Calculated properties

ZnSiN2 (space group I-42d) by HSE -> theoretical Eg (direct) 4.76 eV
copper zinc vanadium oxide (CuZnV2O6) (space group P1) by r²SCAN+U -> theoretical Eg (direct) 0.50 eV
KCN (space group Pmmn) by HSE -> theoretical Eg (direct) 7.14 eV
Ruddlesden-Popper Ba2SnO4 (space group I4/mmm) by HSE -> theoretical Eg (direct) 4.72 eV, theoretical electronic band gap Eg with SOC included 4.37 eV
Cs-Na-La-Bi compound CsNa2LaBi2 (space group Pbcm) by r²SCAN -> theoretical Eg (direct) 1.20 eV
potassium copper telluride (KCuTe) (space group P6_3/mmc) by HSE -> theoretical Eg (direct) 1.65 eV
Ge3N4 (space group I-43d) by HSE -> theoretical Eg (direct) 3.46 eV
TiGe2N4 (space group R-3m) by r²SCAN -> theoretical Eg (direct) 1.84 eV
copper tin oxide (CuSnO3) (space group Ibca) by r²SCANh -> theoretical Eg (direct) 2.57 eV, crystallographic density Dx 6.67 g/cm^3, energy above the lowest-energy combination of other phases 66 meV atom⁻¹
Zn2InSbN4 (space group I-4) by HSE -> theoretical Eg (direct) 1.19 eV
α-quartz SiO2 by HSE -> theoretical Eg (direct) 8.09 eV; vs measured: SiO2 (P42/mnm): optical gap = 8.75 eV (single crystal, 290 K, optical absorption threshold)
zinc sulfide (Zn2S3) (space group P2_1) by r²SCAN+rVV10 -> theoretical Eg (direct) 1.71 eV
ruthenium tungsten oxide (Ru2WO6) (space group P4_2/mnm) by HSE -> theoretical Eg (direct) 1.06 eV, crystallographic density Dx 8.30 g/cm^3, energy above the lowest-energy combination of other phases 27 meV atom⁻¹
LaRhO3 (space group Pnma) by HSE -> theoretical Eg (direct) 2.15 eV, crystallographic density Dx 7.79 g/cm^3, energy above the lowest-energy combination of other phases -98 meV atom⁻¹; vs measured: band gap = 1.35 eV, density = 7.866 g/cm³ (perovskite, from unit-cell volume)
MgSO3·5H2O (space group P1) by HSE -> theoretical Eg (direct) 6.49 eV
NaTmZnWO6 (space group P2_1) by r²SCANh (remark: 4f levels left out) -> theoretical Eg (direct) 4.64 eV
cadmium iridium oxide (Cd3IrO6) (space group Ia-3) by HSE -> theoretical Eg (direct) 1.68 eV
ordered Mg0.5Zn0.5S (space group I-42d) by HSE -> theoretical Eg (direct) 3.98 eV
zirconium selenide (ZrSe3) (space group P2_1/m) by HSE -> theoretical Eg (direct) 1.38 eV
magnesium tin oxide (Mg2Sn3O8) (space group P6_3mc) by r²SCAN -> theoretical Eg (direct) 2.88 eV
V(AsO4)F (space group P212121) by r²SCAN+U+rVV10 -> theoretical Eg (direct) 1.27 eV
NH4CrCl3 (space group P21/c) by HSE -> theoretical Eg (direct) 3.71 eV
iron titanium oxide (Fe2Ti2O7) (space group C2/m) by r²SCAN+U -> theoretical Eg (direct) 2.27 eV
BeAlAsTe (space group Pmn2_1) by HSE -> theoretical Eg (direct) 2.29 eV
Li2IrTeSe5 (space group P2_1) by r²SCAN -> theoretical Eg (direct) 0.53 eV
ReBrCl3 (space group Pbca) by HSE -> theoretical Eg (direct) 2.48 eV
MnGeO4 (space group I4_1md) by HSE -> theoretical Eg (direct) 2.86 eV, theoretical electronic band gap Eg with SOC included 2.51 eV, crystallographic density Dx 5.76 g/cm^3, energy above the lowest-energy combination of other phases 4 meV atom⁻¹
NaSrSb (space group P63/mmc) by HSE -> theoretical Eg (direct) 1.20 eV
zinc manganese tin oxide (Zn2MnSnO6) (space group R3) by r²SCAN+U+rVV10 -> theoretical Eg (direct) 2.35 eV
Mo5O14Cl2 (space group P2_1) by HSE -> theoretical Eg (direct) 2.85 eV
lithium indium ruthenium oxide (LiIn2RuO6) (space group R3) by HSE -> theoretical Eg (direct) 2.59 eV
ZnNiFeGaO5 (space group P3m1) by HSE -> theoretical Eg (direct) 2.76 eV, crystallographic density Dx 5.75 g/cm^3, energy above the lowest-energy combination of other phases 154 meV atom⁻¹